Calculated properties

At the WC level, Mg₄SSe₂Te (Pmm2, orthorhombic) (remark: without LO-TO splitting) shows a highest zone-center phonon frequency of 341 cm⁻¹.
At the MACE-MPA-0 (machine-learned potential) level, L12 ZrPt₃ (remark: without LO-TO splitting) shows a highest zone-center phonon frequency of 185 cm⁻¹.
According to r2SCAN, HgZn4SSe4 (R3m) (-1% biaxial strain in the (10-10) plane) (remark: without LO-TO splitting) has a highest zone-center phonon frequency of 323 cm⁻¹.
At the PBEsol level, HfV₅ (Cmmm, orthorhombic) (remark: without LO-TO splitting) shows a highest zone-center phonon frequency of 259 cm⁻¹.
At the PET-OMAD-S (machine-learned potential) level, Mg2CdZn2Te5 (I-4m2) (remark: without LO-TO splitting) shows a highest zone-center phonon frequency of 289 cm⁻¹.
According to r2SCAN+D3(BJ), BiSb₃Se₄Te₂ (Pm, monoclinic) (remark: without LO-TO splitting) has a highest zone-center phonon frequency of 192 cm⁻¹.
According to PBEsol, Mg3Zn2HgS6 (P3m1) (remark: without LO-TO splitting) has a highest zone-center phonon frequency of 404 cm⁻¹.
According to rVV10, SbBr₃ (P-1, triclinic) (at a pressure of 1 GPa) (remark: without LO-TO splitting) has a highest zone-center phonon frequency of 187 cm⁻¹.
At the SevenNet-l3i5+D3(BJ) (machine-learned potential) level, AuRhF₄ (Cmmm, orthorhombic) (remark: doubtful: it relaxed to a cell whose proportions differ from the given one's by over 8%; without LO-TO splitting) shows a highest zone-center phonon frequency of 474 cm⁻¹.
At the r2SCAN+D3(BJ)-ATM level, Zn2SiO4 (I-42d) (at 9 GPa) (remark: without LO-TO splitting) shows a highest zone-center phonon frequency of 979 cm⁻¹.
According to r2SCAN, MgHgS₂ (R3m, rhombohedral) (at a pressure of 4 GPa) (remark: without LO-TO splitting) has a highest zone-center phonon frequency of 368 cm⁻¹.
At the r2SCAN+D4 level, RbCuS (I4/mmm, tetragonal) (I4/mmm symmetry prior to optimization) (remark: without LO-TO splitting) shows a highest zone-center phonon frequency of 418 cm⁻¹.
At the HSEsol+SOC level, fluorite-type AuAl₂ ((111) in-plane biaxial strain of -0.5%) (remark: without LO-TO splitting) shows a highest zone-center phonon frequency of 275 cm⁻¹.
According to rVV10, NiAu₂F₈ (C2/m, monoclinic) (remark: without LO-TO splitting) has a highest zone-center phonon frequency of 556 cm⁻¹.
At the rVV10 level, tetradymite (Te₂Bi₂S) (R-3m, rhombohedral) (remark: without LO-TO splitting) shows a highest zone-center phonon frequency of 183 cm⁻¹.
At the SevenNet-0 (machine-learned potential) level, wolframite-type ScTaO₄ (P2/c, monoclinic) ((010) in-plane biaxial strain of -0.75%) (remark: without LO-TO splitting) shows a highest zone-center phonon frequency of 793 cm⁻¹.
According to PBEsol, NiPt₃Al₈ (Pm-3m, cubic) (remark: without LO-TO splitting) has a highest zone-center phonon frequency of 341 cm⁻¹.
According to HSE06, TaRh3 (P63/mmc) (on the lattice of WRh3) (remark: without LO-TO splitting) has a highest zone-center phonon frequency of 286 cm⁻¹.
According to PBEsol, Sc₄GeSe₂O (P2/m, monoclinic) (remark: without LO-TO splitting) has a highest zone-center phonon frequency of 333 cm⁻¹.
At the HSE06 level, Na₂AcYS₄ (P2/m, monoclinic) (remark: without LO-TO splitting) shows a highest zone-center phonon frequency of 275 cm⁻¹.
According to r2SCAN, ZnS (P3m1, trigonal) ((10-10) in-plane biaxial strain of -1%) (remark: without LO-TO splitting) has a highest zone-center phonon frequency of 347 cm⁻¹. When unstrained ZnS (F-43m) is measured, the highest zone-centre phonon is 278 cm⁻¹ (at 16 K, by Raman scattering).
According to HSE06, Nb₂RuCu (Cmmm, orthorhombic) (remark: without LO-TO splitting) has a highest zone-center phonon frequency of 248 cm⁻¹.
According to r2SCAN, SrYAgS₂Se (Cmcm, orthorhombic) (remark: without LO-TO splitting) has a highest zone-center phonon frequency of 277 cm⁻¹.
At the PBEsol0 level, K4AgCl5 (R-3m) (remark: without LO-TO splitting) shows a highest zone-center phonon frequency of 214 cm⁻¹.
At the PBEsol level, Ga₂NSb (Pmc2₁, orthorhombic) (-2.4% axial strain in the [100] direction) (remark: without LO-TO splitting) shows a highest zone-center phonon frequency of 549 cm⁻¹.
At the r2SCAN level, In₄Co₄BiSb₃ (P-43m, cubic) (remark: without LO-TO splitting) shows a highest zone-center phonon frequency of 194 cm⁻¹.
At the HSE06 level, NiHf (P2₁/m, monoclinic) (remark: without LO-TO splitting) shows a highest zone-center phonon frequency of 219 cm⁻¹.
According to r2SCAN, BaYCuSe3 (Cmcm) (remark: without LO-TO splitting) has a highest zone-center phonon frequency of 205 cm⁻¹.
At the HSE06 level, Zr2Ir (I4/mcm) (+1.5% shear strain between [100] and [001]) (remark: without LO-TO splitting) shows a highest zone-center phonon frequency of 206 cm⁻¹.
At the r2SCAN level, HgZn₂CdSSe₃ (Cm, monoclinic) ((001) in-plane biaxial strain of -0.75%) (remark: without LO-TO splitting) shows a highest zone-center phonon frequency of 273 cm⁻¹.
At the HSE06 level, YNiHgGe₂ (I-4m2, tetragonal) ((001) in-plane biaxial strain of +0.75%) (remark: without LO-TO splitting) shows a highest zone-center phonon frequency of 281 cm⁻¹.
At the r2SCAN level, Ba2ScBiO6 (R-3) (-1% biaxial strain in the (0001) plane) (remark: doubtful; without LO-TO splitting) shows a highest zone-center phonon frequency of 729 cm⁻¹.